First-principles data

compound & symmetry & theory & calculated energy band gap [eV] & experimental value \\
\hline
CoGeO$_6$W & P4$_2$nm, #102 & r2SCAN+U & 2.43 & - \\
potassium ruthenium oxide KRuO$_3$ & R$\bar{3}$, #148 & r2SCANh & 1.94 & - \\
lanthanum yttrium nickel oxide LaYNi$_2$O$_6$ & P2$_1$, #4 & r²SCAN & 0.16 & - \\
RbMnN2 & Fd-3m & GGA-PBE & 0.00 & - \\
zircon-type hafnium silicate & - & HSE & 7.27 & HfSiO4 (amorphous): band gap = 6.0 eV \\
Na2SnSeS2 & Cc & HSE & 2.51 & - \\
cesium sodium antimonide Cs$_3$Na$_3$Sb$_2$ & P$\bar{4}$m2, #115 & HSE & 0.85 & - \\
AcLiS$_4$Si & P3$_1$, #144 & HSEsol & 3.61 & - \\
lithium beryllium zinc arsenide Li$_3$BeZn$_2$As$_3$ & P3m1, #156 & HSE & 1.57 & - \\
Li2BaSnSe4 & I-42m, No. 121 & r2SCAN+rVV10 & 2.06 & band gap = 2.18 eV (powder) \\
cesium thallium cadmium chloride CsTlCdCl$_4$ & P2$_1$/m, #11 & HSE & 4.83 & - \\
O3-type potassium chromite & - & r2SCAN+U+rVV10 & 3.32 & - \\